Task: estimate the PBEsol result for lanthanum nickel iodide (La$_2$Ni$_2$I) (P-6m2).
Answer: volume 24.9 Å³ per atom

Q: What does r²SCAN+rVV10 give for Co2Ni3Si10 (I4/mmm)?
A: The volume is 12.6 Å³ per atom.

Task: estimate the PBE result for barium titanium lead oxide (Ba$_2$TiPbO$_6$) (P4/mmm) (15 GPa).
Answer: volume 13.3 Å³ per atom

Q: What does LDA give for NbMoS3Se (P3m1) (at 1.5 GPa)?
A: The volume is 17.8 Å³ per atom.

Task: estimate the PBE result for Cu2TeSe (P-6m2) (-3% biaxial strain in the (0001) plane).
Answer: volume 18.8 Å³ per atom

Task: estimate the PET-MAD-S 1.6+D3(BJ) (machine-learned potential) result for ordered InAs$_{0.75}$Sb$_{0.25}$ (Amm2).
Answer: volume 29.5 Å³ per atom

Q: What does PBEsol give for CGe$_2$Sn$_3$ (P3m1)?
A: The volume is 24.2 Å³ per atom.

Task: estimate the PBE result for Cl$_3$PY$_2$ (P4/mmm) (under biaxial strain of -3% in the (100) plane).
Answer: volume 25.8 Å³ per atom

Q: What does MACE-MPA-0 (machine-learned potential) give for strontium palladium oxide (SrPdO$_2$) (P4/mmm)?
A: The volume is 14.7 Å³ per atom.

Task: estimate the PBEsol result for ordered Hf$_{0.8}$Ti$_{0.2}$C (Immm) (under biaxial strain of -0.8% in the (100) plane).
Answer: volume 11.7 Å³ per atom

Task: estimate the PET-OMat-S (machine-learned potential) result for tantalum titanium carbide (Ta$_7$TiC$_8$) (Pmmm).
Answer: volume 11.1 Å³ per atom

Q: What does Tersoff (force field) give for 3C-carborundum (under uniaxial strain of +2.4% in the [001] direction)?
A: The volume is 9.9 Å³ per atom.
In experiments on unstrained SiC (F-43m), the volume is 10.35 Å³/atom (diffraction).

Task: estimate the PBEsol result for Pb2ZnN2 (I4/mmm) (at 5 GPa).
Answer: volume 16.6 Å³ per atom

Task: estimate the PBE result for iron platinum arsenide (FePtAs) (P-62m).
Answer: volume 15.0 Å³ per atom

Task: estimate the SevenNet-l3i5 (machine-learned potential) result for calcium rhodium oxide (CaRh$_2$O$_4$) (Fd-3m) (under uniaxial strain of +3% in the [111] direction).
Answer: volume 13.1 Å³ per atom
In the lab, unstrained CaRh2O4 (Pnma) shows a volume of 10.48 Å³/atom (diffraction).

Q: What does PBEsol give for ordered HgS$_{0.5}$Se$_{0.5}$ (P3m1) (under uniaxial strain of +1% in the [0001] direction)?
A: The volume is 27.3 Å³ per atom.